Simulation summary

lithium magnesium indium sulfide LiMg₂InS₄ (P4/mmm)
functional: r²SCAN
magnetic moment per atom: 0.00 μB/atom

palladium arsenide PdAs₂ (Pa3̄)
functional: the RPA on the volume (on r²SCAN's orbitals)
V0 (RPA): 18.18 Å^3/atom
experimental value: volume 17.87 Å³/atom (diffraction)

niobium rhenium nitride Nb₃₅ReN₁₈ (Cm), (100) surface plane
functional: r²SCAN
surface energy: 3.09 J/m2

Lu2S3 (R-3c), (01-12) surface
functional: the study of adsorption in HSE06 (starting from r²SCAN's structures)
E_ads of CO (HSE06): -0.45 eV

palladium aluminum silicide Pd₂AlSi (P2₁), (100) surface plane
functional: r²SCAN
surface energy: 1.07 J/m2

Y-Ag-Ga compound YAg₂Ga (Pmma)
functional: r²SCAN
enthalpy of formation: -0.24 eV/atom

BiGaTeO₆ (P3̄1c)
functional: HSE
calculated band-gap energy: 3.53 eV
experimental value: BiGaTeO6 (P312): band gap 3.49 eV (298 K, UV-vis diffuse reflectance)

ordered CuGa₀.₅Al₀.₅O₂ (C2/c), point defect N(O)
functional: the study of a defect (r²SCAN, along one configuration coordinate)
room-temperature spectral width of the acceptor emission: 0.21 eV

Tl2Ti2O7 (Fd-3m)
functional: r²SCAN+rVV10
volume: 11.7 Å^3/atom

ordered Sr₀.₂₅Ca₀.₇₅Mn₂O₄ (Pm)
functional: HSEsol
enthalpy of formation: -2.35 eV/atom

copper titanium ruthenium oxide CuTiRuO₆ (Cmmm)
functional: r²SCANh
remark: the magnetic order is undecided
magnetic moment per atom: 0.00 μB/atom

ordered K₁.₅Na₀.₅SeO₄ (C2/c)
functional: r²SCAN
bulk modulus B: 34 GPa